First-principles data

Calculations on IrNaO3 (Fd-3m) with DFT-PBE yield an E_f of -1.05 eV atom⁻¹.

Calculations on Ni3GeAs5 (Pmn21) with DFT-r2SCAN yield an E_f of -0.24 eV atom⁻¹.

With DFT-r2SCAN, we obtain for Ni2AcPbO6 (Fm-3m) an E_f of -1.69 eV atom⁻¹.

Calculations on Ti3MnN4 (I4/mmm) with DFT-r2SCAN yield an E_f of -1.60 eV atom⁻¹.

Calculations on MnMgSi (P4/nmm) with DFT-r2SCAN yield an E_f of -0.25 eV atom⁻¹.

With r2SCAN+U, we obtain for K3CeF6 (P21/c) an E_f of -3.54 eV atom⁻¹.

With DFT-PBE, we obtain for Ba2InSbSe5 (Cmc21) an E_f of -1.20 eV atom⁻¹.

With r2SCAN+rVV10, we obtain for CaZrF6 (R-3) an E_f of -4.12 eV atom⁻¹.

With r2SCAN+rVV10, we obtain for Ba2OS (R-3m) an E_f of -2.55 eV atom⁻¹.

With DFT-r2SCAN, we obtain for Ni3TeO6 (nickel orthotellurate) (R-3) an E_f of -1.17 eV atom⁻¹. As measured, Ni3TeO6 (R3) has a formation enthalpy of -1265 kJ/mol (powder, 298 K, transpiration vapour pressure).

Calculations on BeOsHf (P-62m) with DFT-r2SCAN yield an E_f of -0.56 eV atom⁻¹.

With DFT-r2SCAN, we obtain for Mo4InLiS8 (F-43m) an E_f of -0.93 eV atom⁻¹.

With DFT-PBE, we obtain for Y2NHCl2 (Ibam) an E_f of -1.73 eV atom⁻¹.

With DFT-r2SCAN, we obtain for TaTlS3 (Cmc21) an E_f of -0.92 eV atom⁻¹.

Calculations on Pb2BaIF5 (P4/nmm) with r2SCAN+rVV10 yield an E_f of -2.88 eV atom⁻¹.

With DFT-r2SCAN, we obtain for Ga3CuNb2 (P63/mmc) an E_f of -0.39 eV atom⁻¹.

With PBE+U, we obtain for FeNiLa2O6 (C2/m) an E_f of -2.57 eV atom⁻¹.

With r2SCAN+U, we obtain for Cr3O4 (P-1) an E_f of -2.19 eV atom⁻¹. In experiments on Cr3O4 (phase not stated), the formation enthalpy is -1417.5 kJ/mol, or -2.0987 eV/atom (298 K).

Calculations on Na2GaAlTe4 (I-42m) with HSEsol yield an E_f of -0.75 eV atom⁻¹.

Calculations on H3O5BeAs (P1) with DFT-r2SCAN yield an E_f of -1.50 eV atom⁻¹.

With DFT-PBE, we obtain for NiPtS2 (P42/m) an E_f of -0.37 eV atom⁻¹.

With r2SCAN+rVV10, we obtain for PbTl4Te3 (I4/mcm) an E_f of -0.39 eV atom⁻¹.

Calculations on Ba3Ge2O7 (C2) with DFT-HSE06 yield an E_f of -2.43 eV atom⁻¹.

With DFT-r2SCAN, we obtain for Hf2NaAsS3 (P-1) an E_f of -1.55 eV atom⁻¹.